DFT results

Compound, Space group, Case, Method, Remark, Result, expt.
trigonal NaIrS2, #164, -, r2SCAN, -, mean lattice thermal conductivity at 300 K 16.59 W/(m K); lattice thermal conductivity across the c axis at 300 K 23.52 W/(m K); lattice thermal conductivity along the c axis at 300 K 2.729 W/(m K); mean lattice thermal conductivity at 300 K with a single isotope of each element 16.71 W/(m K), -
LuAlTa2O8, P2/m, on the lattice of ScAlTa2O8, HSE06, -, calculated smallest direct gap 3.943 eV, -
tetragonal Nb3W4Mo, #123, -, r2SCAN, -, volume 16.5 Å³/atom, -
HfSn4S6Se4, P3m1, +0.75% biaxial strain in the (0001) plane, rVV10, without LO-TO splitting, top optical phonon 315 cm-1, -
V3Cu, Cmmm, at 10 GPa, PBEsol, -, volume 11.9 Å³/atom, -
triclinic ZnPSe2S, #2, -, r2SCAN+D3(BJ), -, highest zone-centre vibration of the computed cell 553.0 cm⁻¹; energy of mixing from ZnPS3 and ZnPSe3 in the R-3 structure 3.517 meV/atom, -
tetragonal TiMoSi, #129, -, HSE06, without LO-TO splitting, top optical phonon 412 cm-1, -
AgTi4, I4/mmm, -, HSE06, -, density of states within about 0.2 eV of the Fermi level 0.847 states/eV per atom, -
cubic MgNbOsGa, #216, -, LDA, -, calculated band gap 0.32 eV, -
rhombohedral CaB2GeO6, #148, -, LDA, -, hole mass (harmonic mean over directions) 2.837 m_e; shear modulus (Hill average) 75.98 GPa; Young's modulus (Hill average) 195.3 GPa; elastic constant C11 347.8 GPa; elastic constant C12 107.6 GPa, -
tetragonal silicon(IV) selenide (SiSe2), #122, +2.4% biaxial strain in the (001) plane, OFR2, -, volume 26.1 Å³/atom, unstrained SiSe2 (Ibam): volume = 28.25 Å³/atom (diffraction)
cubic LiScRhP, #216, -, RPA@r2SCAN, -, energy of formation -0.85 eV/atom, -
antiperovskite Ca3SnO, #221, +2.25% biaxial strain in the (110) plane, HSE06, -, volume 23.4 Å³/atom, unstrained Ca3SnO (Pm-3m): volume = 22.59 Å³/atom (diffraction)
monoclinic InMoO4F, #12, -, HSE06, -, calculated smallest direct gap 5.573 eV, -
rhombohedral AgNa2LaI6, #146, -, SevenNet-l3i5+D3(BJ) (machine-learned potential), -, elastic constant C44 4.55 GPa; Poisson's ratio (Hill average) 0.410; longitudinal speed of sound in a polycrystal 2.395 km/s; transverse speed of sound in a polycrystal 0.934 km/s; elastic Debye temperature 94.38 K, -
rhombohedral KLi4NBr2, #166, -, PBEsol, -, energy of formation -1.04 eV/atom, -
monoclinic ordered Si0.75Ge0.25N, #6, -, HSE06, -, calculated band gap 2.43 eV, -
rhombohedral SrAu2In, #166, -, PBEsol, without LO-TO splitting, top optical phonon 150 cm-1, -
Rb2PdHg2Cl8, C2/m, -, r2SCAN, -, mean electronic relative permittivity 3.193; long-wavelength refractive index (mean over directions) 1.787, -
tetragonal Ti2ZnAl, #123, -, rMS-RPBEl, -, density of states within about 0.2 eV of the Fermi level 0.899 states/eV per atom; mean Fermi velocity 3.005 10⁵ m/s, -
rhombohedral SrAg6F8, #148, +3% uniaxial strain along [1-100], PBEsol, without LO-TO splitting, top optical phonon 357 cm-1, -
monoclinic Ca3Pd6Sn2Pb, #12, -, HSE06, -, density of states within about 0.4 eV of the Fermi level 0.396 states/eV per atom; highest zone-centre vibration of the computed cell 219.4 cm⁻¹, -
hexagonal CsLaS2, #194, -, PBEsol, -, energy of formation -1.92 eV/atom, -
half-Heusler HfPtGe, -, at 15 GPa, ωB97X, -, calculated band gap 5.70 eV, -